r2SCAN+SOC run on Sr2CaBN3 [P4/mmm], (110) surface, 7.8 Å film (remark: doubtful: it includes the strain energy of another functional's geometry) finished: surface energy = 0.57 J/m^2
r2SCAN run on Y-Rh-Ni-In compound Y3Rh2NiIn3 [P-62m, hexagonal], (10-10) face, 6.4 Å film finished: vacuum work function = 3.25 eV
PBEsol run on MgLaSn2 [I-42m] finished: electronic density of states near the Fermi level (within about 0.4 eV) = 0.332 states/eV per atom
rev-vdW-DF2 run on Rb2AgAsS4 [P-1, triclinic], neutral V_Ag defect, 32-atom cell, from the pure elements (remark: doubtful: it includes the strain energy of another functional's geometry) finished: formation energy = 1.13 eV
r2SCAN+D3(BJ) run on ordered HfS1.75Te0.25 [Pm, monoclinic], Bi_Te defect, 1 in 4 finished: a-axis length = 6.363 Å, lattice parameter b = 3.628 Å, cell parameter along the c axis = 12.32 Å, average distance from the impurity site to the 3 nearest atoms = 3.043 Å, ΔV/V (per-atom volumes) = 0.182 %
PBEsol run on V-Cr-Al compound V3Cr2Al [P4/mmm, tetragonal] finished: cell volume per atom = 12.6 Å3/atom
r2SCAN run on Sc-Pd-Cu compound Sc2PdCu2 [P4/mbm, tetragonal], (100) face, 13.7 Å film finished: electronic density of states near the Fermi level (within about 0.2 eV) = 0.709 states/eV per atom
PET-OMat-S (machine-learned potential) run on Sc5Ge2Te2 [Cmce, orthorhombic], Sn_Ge defect, 1 in 8 finished: substitution energy E_sub = 0.63 eV
PBEsol run on ordered Hf0.2Ti0.8C [I4/mmm, tetragonal], neutral V_Ti defect (site 2 of 2), 50-atom cell, from the pure elements (remark: doubtful: the cell's symmetry or starting geometry may have kept it from a lower structure) finished: formation energy = 9.29 eV
LDA run on InGaSe3 (indium gallium selenide) [Cmc21, orthorhombic], sheet, 2 layers finished: valence band maximum below the vacuum level = 6.14 eV
r2SCAN run on FeW15B8 (iron tungsten boride) [Imm2, orthorhombic] finished: electronic density of states near the Fermi level (within about 0.4 eV) = 0.477 states/eV per atom, degree of spin polarisation around E_F = -5.78 %, maximum local spin moment = 2.462 μB
MACE-MPA-0 (machine-learned potential) run on La2SnSe5 [Pbam], (100) surface, 4.0 Å film finished: surface energy = 0.42 J/m^2
vdW-DF2 run on FeAsO4 [P-1], neutral Li interstitial, 36-atom cell, from the pure elements (remark: doubtful: it includes the strain energy of another functional's geometry) finished: formation energy = -3.64 eV
r2SCAN run on ordered SrS0.2Se0.8 [I4/mmm, tetragonal] finished: ΔE_f = -2.40 eV atom⁻¹
PET-OMat-S (machine-learned potential) run on Ti2VPd9 [P4/mmm], neutral Pd vacancy (site 1 of 4), 48-atom cell, from the pure elements finished: formation energy = 2.10 eV
PET-OMAD-S (machine-learned potential) run on La-Ir-Al-Ga compound La2Ir2Al2Ga [C2/m, monoclinic] finished: bulk modulus = 100 GPa
optPBE-vdW run on Cd2Hg3STe4 [Cm, monoclinic], (010) face, 9.0 Å film (remark: doubtful: it includes the strain energy of another functional's geometry) finished: surface energy = 0.24 J/m^2
SevenNet-0 (machine-learned potential) run on ScBiO3 (scandium bismuth oxide) [P21/c, monoclinic] finished: cell volume per atom = 14.4 Å3/atom [lab value: ScBiO3 (C2): volume 13.73 Å³/atom (diffraction)]
HSE06 run on Zr-Pd-In compound ZrPdIn2 [P4/mmm, tetragonal] finished: computed band gap = 0.00 eV
PBEsol+DMFT run on Mn-Co-Al compound MnCo2Al4 [R-3m, rhombohedral] finished: largest local d moment surviving at long times in the paramagnet = 2.671 μB, max. instantaneous d moment = 2.988 μB
r2SCAN+SOC run on Ca-Ag compound Ca2Ag [I4/mmm, tetragonal], (100) face, 5.5 Å film (remark: doubtful) finished: electronic density of states near the Fermi level (within about 0.2 eV) = 0.850 states/eV per atom
MS1 run on Pb7S2Se3Te2 [P-1, triclinic] finished: computed max. energy gap near E_F = 0.614 eV, computed energy gap between occupied and unoccupied states = 0.614 eV
GAM run on BaIrSbO6 [P312, trigonal] finished: net magnetic moment μ = 0.22 μ_B/atom
LDA run on CaLu2O4 [Fd-3m] finished: computed max. energy gap near E_F = 3.570 eV, computed energy gap between occupied and unoccupied states = 3.570 eV